First-principles data

Q: What does OFR2 give for ZnCdSe2 (Pmc2_1)?
A: The formation enthalpy is -0.70 eV/atom.

Q: What does r2SCAN meta-GGA give for Y2Mn4SnSi3 (Amm2)?
A: The total magnetic moment per atom is 0.93 Bohr magnetons per atom.

Q: What does HSE06 hybrid DFT give for Al4N3P (Pm) (-1.5% biaxial strain in the (001) plane)?
A: The distance from aluminum to the furthest atom in its first coordination sphere is 2.034 angstrom and the strain perpendicular to the (001) plane is 1.054 %.

Task: estimate the HSE12 result for La3AuCu2 (P4/mmm) (on the lattice of La3AuZn2) (remark: doubtful).
Answer: density of states N(E) averaged over approximately E_F ± 0.2 eV 0.647 states/eV per atom

Task: estimate the PBEsol+DMFT result for FeAgNi (I4mm).
Answer: largest lasting magnetic moment of any d shell in the paramagnetic regime 2.441 μ_B and maximum instantaneous local moment of a d shell 2.686 μ_B

Task: estimate the PET-OMat-S (machine-learned potential) result for K6Au4BrCl (I4/mmm).
Answer: V/N 32.0 A^3/atom

Task: estimate the HSE06 hybrid DFT result for wurtzite indium phosphide (-4.5% biaxial strain in the (10-10) plane).
Answer: calculated band-gap energy 1.33 eV
In experiments on InP (P63mc), the band gap is 1.42 eV (nanostructure, 300 K, photoluminescence).

Task: estimate the r2SCAN meta-GGA result for ZnAlBiTe (Cm).
Answer: V/N 30.4 A^3/atom